Crystal & Space group & Case & Method & Remark & Top optical phonon [cm-1] & expt. \\
\hline
CSe2 & P4_2/mnm & P = 0.5 GPa & DFT (LDA) & without LO-TO splitting & 1302 & - \\
Hf3Cr5 & Cmmm & - & PET-OMat-S (machine-learned potential) & without LO-TO splitting & 241 & - \\
SbTlF6 & R-3 & - & AM05 & without LO-TO splitting & 581 & - \\
RhSeBr & P3m1 & - & BEEF-vdW & without LO-TO splitting & 269 & - \\
Ca2ZnO3 & P-3m1 & - & rigid-ion Morse (force field) & without LO-TO splitting & 634 & - \\
Nb2Cu3Ti & P6_3/mmc & - & MACE-MPA-0 (machine-learned potential) & without LO-TO splitting & 311 & - \\
Sc4IrCoPd2 & R-3m & - & MACE-MPA-0 (machine-learned potential) & without LO-TO splitting & 233 & - \\
TaAg2Al5 & I4/mmm & - & EAM (force field) & without LO-TO splitting & 275 & - \\
Pb2BiNbO6 & C2/m & - & MACE-MPA-0 (machine-learned potential) & without LO-TO splitting & 676 & - \\
LuGaH4F2 & I4/mmm & - & SevenNet-l3i5 (machine-learned potential) & without LO-TO splitting & 1907 & - \\
SrTeSe2 & P4mm & - & PET-OMat-S (machine-learned potential) & without LO-TO splitting & 148 & - \\
Hg3AsCl3 & Pm & - & DFT-PBEsol & without LO-TO splitting & 265 & - \\
Ag2PtF6 & P-3m1 & - & PET-MAD-S 1.6 (machine-learned potential) & without LO-TO splitting & 568 & - \\
MgCdBe2Te4 & P3m1 & - & PET-OMat-S (machine-learned potential) & without LO-TO splitting & 464 & - \\
Hf4Fe4Cu2Rh2AlIn3 & Fmm2 & - & PET-OMat-S (machine-learned potential) & not the ground state; without LO-TO splitting & 288 & - \\
C18H10F2N2O4 & P2_1/c & - & rVV10 & without LO-TO splitting & 3156 & - \\
C14H4Br6N4 & P-1 & - & PET-MAD-S 1.6+D3(BJ) (machine-learned potential) & without LO-TO splitting & 3193 & - \\
Cd3Hg2STe4 & R3m & - & Stillinger-Weber (force field) & without LO-TO splitting & 329 & - \\
thiourea (CH4N2S) & Pnma & at 4.5 GPa & rVV10 & without LO-TO splitting & 3411 & CH4N2S (Pnma) at ambient pressure: highest zone-centre phonon = 3377 cm⁻¹ (powder, FTIR transmission) \\
La2Zn2SiGe & P-6m2 & - & PET-OMat-S (machine-learned potential) & without LO-TO splitting & 305 & - \\
MgCrRh2 & P4/mmm & - & DFT-PBEsol & without LO-TO splitting & 315 & - \\
Fe7Mn3PdNi3 & P4mm & - & PET-OMat-S (machine-learned potential) & without LO-TO splitting & 277 & - \\
Ca2Li4Zn3Ga & P-4m2 & - & MACE-MPA-0 (machine-learned potential) & without LO-TO splitting & 361 & - \\
C7H8P4Te & P2_1 & - & rVV10 & without LO-TO splitting & 3055 & - \\